Q: What does DFT-PBE give for TiAs (space group P63/mmc) (+2% biaxial strain in the (0001) plane)?
A: The density of states within about 0.2 eV of the Fermi level is 0.511 states/eV per atom, the energy relative to the unstrained cell is 7.172 meV/atom and the mean in-plane stress, positive in tension is 3.379 GPa.

Task: estimate the rSCAN result for GeSi2 (space group No. 164).
Answer: hole mass (harmonic mean over directions) 0.182 m_e

Task: estimate the rev-vdW-DF2 result for Ag2SnHfO4 (space group Cm).
Answer: volume 13.3 Å³ per atom

Task: estimate the PET-OMat-S+D3(BJ) (machine-learned potential) result for stannite Cu2CdSnS4 (space group I-42m).
Answer: formation energy -0.48 eV per atom

Q: What does WC give for NiFe (space group No. 221) (constrained to the FePd lattice)?
A: The net magnetic moment is 1.88 μB per atom.
In the lab, unstrained Fe0.5Ni0.5 (alloy, Fm-3m) shows a saturation moment per atom of 1.69 μB (experimental value quoted from Swartzendruber et al.).

Task: estimate the DFT-r2SCAN result for ZrSi3O8 (space group No. 115).
Answer: formation energy -3.06 eV per atom

Task: estimate the PET-OMAD-S (machine-learned potential) result for WZrNa2S4 (space group No. 187) (remark: without LO-TO splitting).
Answer: highest zone-center phonon frequency 365 cm⁻¹

Q: What does PBE+U give for MoCo2Sr3O9 (space group No. 194)?
A: The formation energy is -2.38 eV per atom.

Q: What does DFT-PBE give for SnLiMg (space group No. 216) (remark: without LO-TO splitting)?
A: The highest zone-center phonon frequency is 370 cm⁻¹.

Q: What does PET-OMAD-S (machine-learned potential) give for AuCoSi4 (space group No. 166) (+1.6% biaxial strain parallel to (10-10))?
A: The energy relative to the unstrained cell is 4.347 meV/atom and the mean in-plane stress, positive in tension is 2.977 GPa.

Q: What does DFT-PBE give for PtNi (space group No. 3) (ε_[001] = -0.8%, uniaxial)?
A: The longest distance from Ni to its first shell of neighbours is 2.778 Å and the mean transverse strain is 0.249 %.

Q: What does DFT-PBEsol give for PtCo3Mn2 (space group No. 65)?
A: The volume is 11.8 Å³ per atom.